Calculated properties

monoclinic HfSb2S5 [#12] / HSE06 / computed least direct gap 2.35 eV
monoclinic W2TcAsSe5 [#8] / optB86b-vdW / energy of formation -0.4 eV/atom
orthorhombic K3AgO2 [#72], temperature: 300 / Boltzmann equation in PET-MAD, on a structure that the potential relaxed and DFT didn't / mean lattice thermal conductivity at 300 K by the Boltzmann equation in a learned potential 1.36 W/(m K) / lattice thermal conductivity in its best direction at 300 K by the Boltzmann equation in a learned potential 1.57 W/(m K) / lattice thermal conductivity in its worst direction at 300 K by the Boltzmann equation in a learned potential 1.11 W/(m K) / ratio of the best direction's lattice thermal conductivity to the worst's at 300 K by the Boltzmann equation in a learned potential 1.42 / mean lattice thermal conductivity with one isotope of each element at 300 K by the Boltzmann equation in a learned potential 1.36 W/(m K) / mean width of the phonons, as a share of their frequency, at 300 K by the Boltzmann equation in a learned potential 5.0 %
cubic strontium indate [#227] / DD-r2SCANH with spin-orbit coupling / computed band gap 4.5 eV; vs lab value: SrIn2O4 (orthorhombic, Pnma): band gap 3.67 eV (powder, diffuse reflectance)
tetragonal LaNb3Pb [#129] / r2SCAN / net moment 0.0 μB/atom
SiOF2 [Cmcm] / r2SCAN+rVV10 / net moment 0.0 μB/atom
tetragonal NaLiZnTe2 [#119] / HSE06 / computed band gap 2.0 eV
orthorhombic Cr2Fe3B4 [#71] / r2SCAN / density 6.53 g/cm³ / energy above competing phases 79 meV/atom / cohesive energy 5.33 eV/atom / states at Fermi level 0.33 per eV per atom
tetragonal BaPaO2N [#127] / HSE06 / computed least direct gap 3.49 eV
LaNiAl4Ge2 [R-3m] / r2SCAN / energy of formation -0.6 eV/atom
hexagonal AcC6 [#191] / PBEsol / density 6.08 g/cm³ / states at Fermi level 0.22 per eV per atom
orthorhombic antimony sulfobromide [#62] / r2SCAN+rVV10 / lowest optical vibration at Γ 24 cm⁻¹ / highest vibration at Γ, without the longitudinal shift 326 cm⁻¹
rhombohedral RbKO [#166] / r2SCAN+rVV10 / density 3.37 g/cm³ / energy above competing phases 9 meV/atom / cohesive energy 2.70 eV/atom
orthorhombic NaUVO6 [#63] / r2SCAN+rVV10 / computed band gap 1.7 eV
Cd3SbI3 [Pm] / r2SCAN+rVV10 / hole mass in the heaviest direction 2.36 mₑ / holes' distance to the next band at their edge 0.51 eV / electrons' least distance to the next band, among the states near their edge 0.48 eV / holes' least distance to the next band, among the states near their edge 0.42 eV / greatest mass of either carrier in any direction 2.36 mₑ / greater of the two carriers' density-of-states masses 0.76 mₑ
ZnN2H4Te [P21] / HSE06 / computed least direct gap 3.37 eV
rhombohedral Y3Pd2 [#148] / r2SCAN / spin polarisation of the current, negative for the minority spin 0.0 % / lowest plasma frequency of any direction 1.72 eV / highest plasma frequency of any direction 2.08 eV / resistivity times mean free path 28.0 10⁻¹⁶ Ω m² / resistivity times mean free path, along the best axis 22.5 10⁻¹⁶ Ω m² / resistivity times mean free path, along the worst axis 31.9 10⁻¹⁶ Ω m²
ZrIrSn [Pnma] / r2SCAN / net moment 0.0 μB/atom
cubic FrRbO [#216] / r2SCANh / net moment 0.0 μB/atom
trigonal RbLiCrO4 [#159] / HSE06 / computed least direct gap 4.50 eV
orthorhombic hafnium pentatelluride [#63] / r2SCAN+rVV10 / plasmonic quality −ε1/ε2 at 633 nm 0.00 / reflectance at 633 nm 48 %
monoclinic La2AgSBr5 [#8] / r2SCAN / density 4.92 g/cm³ / cohesive energy 4.17 eV/atom
orthorhombic HfIrZn [#63] / r2SCAN / volume 17 Å³/atom
trigonal Na11Lu5C2P2 [#164] / r2SCAN / computed band gap 0.0 eV